Crystal  Space group  System  experimental value  Theory  Volume [Å³/atom]
alpha-GeTe  -  -  GeTe (Fm-3m): volume = 27.16 Å³/atom (diffraction)  PBEsol  26.2
CdPd  Pm-3m  -  CdPd (P4/mmm): volume = 16.64 Å³/atom (diffraction)  LDA  16.0
AlAs4BGa2  Pm  -  -  PBE+D3(BJ)  20.3
fluorite-type CoSi2  -  -1.6% biaxial strain in the (110) plane  unstrained CoSi2 (Fm-3m): volume = 12.87 Å³/atom (diffraction)  LDA  12.1
ordered AlP0.5As0.5  P3m1  +3.6% biaxial strain in the (0001) plane  -  PBE  23.4
ordered Sn0.5Si0.5C  P3m1  -  -  RPBE+D3  13.3
ordered Ga0.5Al0.5P  Pmc21  -  -  PBEsol  20.3
AgCZr2  P63/mmc  -  -  r2SCAN  17.4